Simulation summary

Formula	Space group	Theory	Volume [Å³ per atom]	experimental value
GaNi2S3	I-4m2, No. 119	DFT-r2SCAN	17.3	-
CuLaSTe	P2_1/c, No. 14	r²SCANh	23.7	volume = 23.46 Å³/atom (153 K, diffraction)
AlCo2Ge2	P-3m1, No. 164	DFT-r2SCAN	13.2	-
potassium barium phosphate	Pnma, No. 62	DFT-r2SCAN	15.6	volume = 15.55 Å³/atom (diffraction)